First-principles data

[PBE] rhombohedral EuSrSeTe in R3m, no. 160: ⟨v_F⟩ = 1.254 10⁵ m/s, max. atomic spin moment m_s = 6.614 Bohr magnetons
[PET-OMAD-S (machine-learned potential)] tetragonal tantalum monophosphide in I4_1md, no. 109 (remark: without LO-TO splitting): ω_max(Γ) = 394 cm⁻¹; vs experimental value: highest zone-centre phonon 411 cm⁻¹ (single crystal, Raman at room temperature)
[PBEsol] α-gallia in R-3c, no. 167, ε_biax = -1.5% in the (0001) plane: unit-cell parameter a = 4.930 angstrom, c-axis lattice parameter = 13.62 angstrom, ρ_calc = 6.516 g cm⁻³, mean NN distance = 1.918 angstrom, minimum first-shell distance around Ga = 1.918 angstrom, distance from Ga to its farthest first-shell neighbor = 2.066 angstrom; vs experimental value: unstrained Ga2O3 (α (corundum type), R-3c): a = 4.979, c = 13.429 Å (297 K, X-ray diffraction); unstrained Ga2O3 (α, R-3c): density 6480 kg/m³, or 6.48 g/cm³
[PBE] tetragonal BaCdBiF in P4/nmm, no. 129, uniaxial strain ε = +2% along [001]: energy relative to the unstrained structure = 0.891 meV atom⁻¹, applied uniaxial stress (σ > 0 for tension) = 0.516 GPa
[PBEsol] rhombohedral HgZnSe2 in R3m, no. 160, ε_biax = -2% in the (0001) plane: lowest zone-center optical phonon frequency (negative if imaginary) = 29.48 cm⁻¹
[r2SCAN] SnPtSe4, two-dimensional (2D) nanosheet, uniaxial strain ε_yy = +2.4%, y in-plane and ⊥ shortest lattice vector: valence band maximum below the vacuum level = 5.81 eV
[PBE] 4H-germanium in P6_3/mmc, no. 194: unit-cell parameter a = 4.073 angstrom, c-axis lattice parameter = 13.35 angstrom, ρ_calc = 5.031 g cm⁻³, mean NN distance = 2.492 angstrom, shortest distance between germanium and a neighbouring atom = 2.488 angstrom; vs experimental value: a = 3.99, c = 13.107 Å (4-layer polytype, powder X-ray diffraction refinement); Ge (diamond cubic, Fd-3m): density 5.35 g/cm³ (given as specific gravity)
[PBE] Co5Al2Cu in P3m1 (remark: doubtful: it includes the strain energy of another functional's geometry): formation energy = -0.06 eV per atom
[LDA] orthorhombic TlPbCl2Br in Pmma, no. 51, at p = 6 GPa: V/N = 24.5 Å3/atom
[LDA] rhombohedral Al4PAs3 in R3m, no. 160, ε_biax = +1.5% in the (0001) plane: energy relative to the unstrained structure = 5.387 meV atom⁻¹, average in-plane stress (tensile positive) = 2.535 GPa
[SevenNet-l3i5 (machine-learned potential)] V2MnFe in P4/mmm: lowest zone-center optical phonon frequency (negative if imaginary) = 105.3 cm⁻¹
[MACE-MPA-0+D3(BJ) (machine-learned potential)] trigonal Ga2TeSe in P3m1, no. 156: elastic modulus C44 = 13.46 GPa, ν_H = 0.250